tungsten telluride (WTe2) in R3m | HSE06+D3 | electronic permittivity 15.29 | lowest optical vibration at Γ 134 cm⁻¹ | highest vibration at Γ, with the longitudinal shift 263 cm⁻¹
Sr2B6O11 in P-1 | r2SCAN | electronic permittivity 2.45
Bi2GeTe4 in R-3m | r2SCAN | electronic permittivity 29.39
TaBeNF4 in P4/nmm | r²SCANh | electronic permittivity 2.99 | lowest optical vibration at Γ 45 cm⁻¹ | highest vibration at Γ, with the longitudinal shift 1052 cm⁻¹
CALYO (CaYAlO4) in I4mm | r2SCAN | electronic permittivity 3.82 | lowest optical vibration at Γ 128 cm⁻¹ | highest vibration at Γ, with the longitudinal shift 867 cm⁻¹ | lowest polar vibration 128 cm⁻¹ | static birefringence 1.31
Zn7Ba3O10 in Pnnm | r2SCAN | electronic permittivity 4.23 | lowest optical vibration at Γ 13 cm⁻¹ | highest vibration at Γ, with the longitudinal shift 660 cm⁻¹ | mean frequency of the polar vibrations 177 cm⁻¹
rock salt magnesium telluride | HSEsol | electronic permittivity 7.71 | lowest optical vibration at Γ 152 cm⁻¹ | highest vibration at Γ, with the longitudinal shift 259 cm⁻¹
AlBeF5 in C2/c | r2SCAN | electronic permittivity 1.88 | lowest optical vibration at Γ 72 cm⁻¹ | highest vibration at Γ, with the longitudinal shift 964 cm⁻¹
AgAu4I3Br2 in C2221 | HSEsol | electronic permittivity 4.97 | lowest optical vibration at Γ 17 cm⁻¹ | highest vibration at Γ, with the longitudinal shift 234 cm⁻¹
Na2KPO4 in Pmn21 | r2SCAN | electronic permittivity 2.25 | lowest optical vibration at Γ 64 cm⁻¹ | highest vibration at Γ, with the longitudinal shift 1089 cm⁻¹ | mean frequency of the polar vibrations 158 cm⁻¹
BeGa2O4 in R-3 | r2SCAN | electronic permittivity 3.13 | lowest optical vibration at Γ 94 cm⁻¹ | highest vibration at Γ, with the longitudinal shift 894 cm⁻¹ | mean frequency of the polar vibrations 320 cm⁻¹
gamma-ferrous orthosilicate | HSE06, on the structure from r²SCAN+U | electronic permittivity 3.86; vs expt.: Fe2SiO4 (Pnma): electronic permittivity = 3.55 (along c, 295 K, oscillator fit to polarized infrared reflectance)
YScO3 in Pnma | r2SCAN | electronic permittivity 4.35 | lowest optical vibration at Γ 96 cm⁻¹ | highest vibration at Γ, with the longitudinal shift 705 cm⁻¹ | mean frequency of the polar vibrations 167 cm⁻¹
ordered K0.5Na2.5PO4 in P21 | r2SCAN | electronic permittivity 2.20 | lowest optical vibration at Γ 51 cm⁻¹ | highest vibration at Γ, with the longitudinal shift 1087 cm⁻¹ | mean frequency of the polar vibrations 219 cm⁻¹
AlGa3GeTe4 in P1 | r²SCANh | electronic permittivity 9.25 | lowest optical vibration at Γ 70 cm⁻¹ | highest vibration at Γ, with the longitudinal shift 360 cm⁻¹
strontium tantalum oxynitride (SrTaO2N) in Cc | r²SCANh | electronic permittivity 5.65 | lowest optical vibration at Γ 50 cm⁻¹ | highest vibration at Γ, with the longitudinal shift 1037 cm⁻¹